Simulation summary

Task: estimate the r2SCAN result for Ba5 Ga2 O5 Pt2 (P4/nmm, tetragonal).
Answer: heat of formation -2.13 eV/atom

Q: What does HSE06 give for O5 Sc2 V1 (Cmcm, orthorhombic)?
A: The heat of formation is -3.28 eV/atom.

Q: What does r2SCAN+U give for Ag2 Ni1 O2 (R-3m, rhombohedral)?
A: The heat of formation is -0.58 eV/atom.

Task: estimate the r2SCAN result for Ga2 O9 Y4 (P2_1/c, monoclinic).
Answer: heat of formation -3.28 eV/atom

Q: What does r2SCAN give for In1 Mg5 Sb4 (P2/m, monoclinic)?
A: The heat of formation is -0.39 eV/atom.

Task: estimate the r2SCANh result for As1 Ca1 Cr4 Mg4 Na1 O24 Si5 (I-4c2, tetragonal).
Answer: heat of formation -2.77 eV/atom

Task: estimate the r2SCAN result for lanthana (La2O3) (P6_3mc, hexagonal).
Answer: heat of formation -3.65 eV/atom
Measurements on La2O3 (P-3m1) find a formation enthalpy of -1793 kJ/mol (298 K, combustion calorimetry).

Q: What does r2SCAN give for O9 Pr2 Ti3 (C2, monoclinic)?
A: The heat of formation is -3.49 eV/atom.

Task: estimate the r2SCAN+rVV10 result for Al2 Na1 Rb1 Se4 (C2, monoclinic).
Answer: heat of formation -1.22 eV/atom

Q: What does r2SCAN give for Ge1 Mg2 N4 Sn1 (I-4, tetragonal)?
A: The heat of formation is -0.58 eV/atom.

Q: What does r2SCAN give for Nb1 S1 Ti1 (P4/nmm, tetragonal)?
A: The heat of formation is -1.03 eV/atom.

Task: estimate the r2SCAN+rVV10 result for Mg1 Se8 Zn7 (F-43m, cubic).
Answer: heat of formation -0.90 eV/atom

Q: What does r2SCAN give for sodium ditungstate (Na2W2O7) (Cmc2_1, orthorhombic)?
A: The heat of formation is -2.33 eV/atom.
As measured, Na2W2O7 (Cmce) has a formation enthalpy of -574.8 kcal/mol (298 K).

Q: What does r2SCAN give for As1 Cs1 Hf1 S1 (P2_1/m, monoclinic)?
A: The heat of formation is -1.30 eV/atom.

Q: What does HSE06 give for GaAl4As3P2 (P21)?
A: The heat of formation is -0.61 eV/atom.

Task: estimate the r2SCAN+U result for Cr1 O3 V1 (R-3, rhombohedral).
Answer: heat of formation -2.44 eV/atom

Q: What does r2SCAN give for Al1 Cr2 F15 Y2 (R-3, rhombohedral)?
A: The heat of formation is -3.77 eV/atom.

Q: What does r2SCAN+rVV10 give for Br24 Ca3 Gd1 La1 Th3 (Pm, monoclinic)?
A: The heat of formation is -2.10 eV/atom.

Q: What does HSE06+D3 give for Ba1 Bi2 Mg2 (R-3m, rhombohedral)?
A: The heat of formation is -0.66 eV/atom.

Task: estimate the r2SCAN result for C1 S1 Ta2 (P-3m1, trigonal).
Answer: heat of formation -0.93 eV/atom

Task: estimate the r2SCAN+rVV10 result for As1 In1 Se3 (Cmc2_1, orthorhombic).
Answer: heat of formation -0.40 eV/atom

Q: What does r2SCAN give for NaCuI2 (P3m1)?
A: The heat of formation is -0.77 eV/atom.

Q: What does r2SCAN+U give for Ca1 O8 Pb1 V2 (Pnnm, orthorhombic)?
A: The heat of formation is -2.27 eV/atom.

Task: estimate the HSEsol result for calcite-type scandium borate.
Answer: heat of formation -3.26 eV/atom

Task: estimate the r2SCAN result for BaC6 (P63/mmc).
Answer: heat of formation -0.14 eV/atom

Q: What does r2SCAN give for Ni1 Pt1 Ta1 (Ama2, orthorhombic)?
A: The heat of formation is -0.59 eV/atom.

Q: What does r2SCAN+rVV10 give for silver (Ag) (P-31m, trigonal)?
A: The heat of formation is 0.07 eV/atom.

Q: What does HSE06 give for Al2 Ga1 In1 Te6 (P2_1, monoclinic)?
A: The heat of formation is -0.50 eV/atom.

Task: estimate the r2SCAN result for Cu5 Li1 O12 Pt6 (P2/m, monoclinic).
Answer: heat of formation -0.75 eV/atom

Task: estimate the r2SCAN result for Al2 Be7 Pd9 (Cmmm, orthorhombic).
Answer: heat of formation -0.62 eV/atom

Q: What does r2SCAN give for calcium tungstate (CaWO4) (I4_1/a, tetragonal)?
A: The heat of formation is -2.88 eV/atom.
As measured, it has a formation enthalpy of -1645.2 kJ/mol (scheelite, 298.15 K).

Q: What does r2SCAN give for Ca2 Mo3 O8 (P6_3mc, hexagonal)?
A: The heat of formation is -2.51 eV/atom.